Simulation summary

When SbI3 (R-3) is measured, the band gap is 2.2 eV. According to TASK, rhombohedral SbI₃ (using the r2SCAN-rVV10 relaxed structure) has a computed band gap of 2.66 eV.
In the lab, PbS (Fm-3m) shows a band gap of 0.41 eV (powder, diffuse reflectance). At the G0W0@r²SCAN, plus r²SCAN's shift by spin-orbit coupling level, galena (PbS) (using the r2SCAN-rVV10 relaxed structure) shows a computed band gap of 0.42 eV.